* ordered Hf₀.₅Zr₂.₅C₂(100) surface [C2/m], 6.9 Å thick: PBEsol theoretical band gap 0.00 eV
* YPd2Sn [Fm-3m], (110) surface, 9.5 Å film: HSE06 theoretical band gap 0.00 eV; vs expt.: bulk YPd2Sn (Fm-3m): band gap = 0 eV (a metal, no gap)
* Sn₂ZnBeAs₄(100) surface [I-42m], 14.4 Å thick: HSE06 theoretical band gap 0.33 eV
* NiScGe(010) surface [Pnma], 8.1 Å thick: r²SCAN theoretical band gap 0.00 eV
* OsCsNO₃(010) surface [Pnma], 10.9 Å thick: HSE06 theoretical band gap 4.28 eV
* BiAuBaSe₃ [P2₁/m]: HSE06 (remark: doubtful: the cell's symmetry or starting geometry may have kept it from a lower structure) theoretical band gap 1.35 eV
* Ag₃Y₂Ba(110) surface [P4/mmm], 10.5 Å thick: r²SCAN theoretical band gap 0.00 eV
* NbAuS₃ [P2₁/m], 2D form, number of layers: 2: rVV10 (remark: doubtful: the gap is so narrow that the bands may be crossed or inverted) theoretical band gap 0.14 eV
* SnPd₂Pt₂, (100)-cut slab, ~9 Å slab cut parallel to {100} of the tetragonal parent structure, with Co occupying the outermost Pd sites: vdW-DF-C09 theoretical band gap 0.00 eV
* Au3Sn4 [C2/m], (100) surface, 3.8 Å film: HSE06 theoretical band gap 0.00 eV
* ZnAg₆Ni [P4/mmm]: mBEEF theoretical band gap 0.00 eV
* Ni₃FeP₂(110) surface [C2/c], 13.5 Å thick: HSE06 theoretical band gap 0.00 eV